Simulation summary

We ran PBE on Ag2BrCl [P4/mmm, #123] and found that its highest zone-centre vibration of the computed cell is 140.6 cm⁻¹ and its energy of mixing from AgCl and AgBr in the Fm-3m structure is 4.225 meV/atom. We ran MACE-MPA-0 (machine-learned potential) on MgCdO2 [P4/mmm, #123] and found that its volume is 12 Å³/atom. When HfZrCl8 [P2] is calculated with PBE+D3(BJ), the bulk modulus is 12 GPa. We ran PBE on a trirutile magnesium antimonate(100) slab (4.7 Å thick film) and found that its surface energy is 1.1 J/m2. When the point defect Si_{Sb} in a sheet of diantimony tritelluride (with 12.5% silicon) is calculated with HSE06 (remark: doubtful: the moment doesn't fit the electron count, so bands are partly filled on this k-mesh), the calculated widest gap near the Fermi level is 0.691 eV, the calculated gap between filled and empty levels is 0.000 eV, the net spin moment of the cell is 0.500 μB and the largest spin moment on one atom is 0.061 μB. We ran PBE+D3(BJ) on InGaSeTe [P3m1, #156] and found that its lattice constant a is 4.061 Å and its lattice constant c is 16.78 Å. When a KYS2(11-20) slab [R-3m, #166] (8.1 Å thick film) is calculated with PBE, the ionization energy is 4.7 eV. We ran PBEsol on a V2MnFe(110) slab [P4/mmm, #123] (6.0 Å thick film) (remark: doubtful) and found that its mean distance to the nearest neighbour is 2.396 Å, its distance between the film's outermost nuclei is 4.098 Å and its shortest distance between two atoms is 2.336 Å. We ran PBE on a HfPtSi(001) slab [Pnma, #62] (11.3 Å thick film) and found that its calculated band gap is 0.0 eV. We ran PBE on hexagonal indium mononitride and found that its volume is 16 Å³/atom. In the lab, InN (P63mc) shows a volume of 15.39 Å³/atom (diffraction). When a PdNiGe2(100) slab [Pmn21, #31] (5.3 Å thick film) is calculated with PBEsol, the surface energy is 1.4 J/m2. We ran PBE on Al4PAs2Sb [Pm] and found that its lattice constant a is 7.100 Å, its lattice constant b is 4.101 Å and its lattice constant c is 7.109 Å. We ran r2SCAN on HfNbW2C3 [R3m, #160] and found that its density of states within about 0.4 eV of the Fermi level is 0.246 states/eV per atom. We ran revTPSS on a Cd2SeTe(11-20) slab [R3m, #160] (8.9 Å thick film) and found that its calculated smallest direct gap is 1.544 eV. When a cubic vanadium(IV) carbide(001) slab (22.6 Å thick film) is calculated with r2SCAN, the calculated band gap is 0.0 eV. In experiments on bulk VC (NaCl type, Fm-3m), the band gap is 0 eV (a metal, no gap). We ran PBEsol on a TiNbRu4Al2(10-10) slab [R-3m, #166] (3.7 Å thick film) and found that its mean distance to the nearest neighbour is 2.445 Å, its distance between the film's outermost nuclei is 2.630 Å and its shortest distance between two atoms is 2.222 Å.